Crystal, Space group, System, experiment, Theory, Result
Ga-I, -, +2.4% axial strain in the [010] direction, "Ga (A11, Cmce): a = 4.52 Å (293 K, on the paper's own axes); unstrained Ga (Cmce): density = 5950 kg/m³ (293 K)", PBEsol, lattice constant a 4.467 Å; lattice constant b 7.830 Å; lattice constant c 4.501 Å; density 5.884 g/cm³; mean distance to the nearest neighbour 2.525 Å; shortest distance from Ga to its first shell of neighbours 2.525 Å
trigonal Al5InN6, P3m1, under 5 GPa pressure, -, PBEsol, lowest optical phonon at the zone centre (negative if imaginary) 75.21 cm⁻¹; mean electronic relative permittivity 5.048; long-wavelength refractive index (mean over directions) 2.247
tetragonal Hg4CsAs3, P4/mmm, -, -, PBE, volume 29.3 Å³/atom
trigonal Ge7Si, P3m1, -2.25% axial strain in the [11-20] direction, -, LDA, volume 21.2 Å³/atom
trigonal Au6Cs4S5, P31m, -, volume = 32.04 Å³/atom (diffraction), r2SCAN, volume 33.4 Å³/atom
elpasolite BiAgCs2Cl6, -, -, "a = 10.751 Å (single crystal, 293 K, single-crystal X-ray diffraction)", PBE, density 4.026 g/cm³; mean distance to the nearest neighbour 2.961 Å; lattice constant a 10.95 Å; mean distance from the Bi site to its 6 nearest neighbours 2.732 Å
MoSSe, -, 2D form, -, HSE03, calculated band gap 0.00 eV
cubic Nb4N, Pm-3m, -, -, PBEsol, volume 15.3 Å³/atom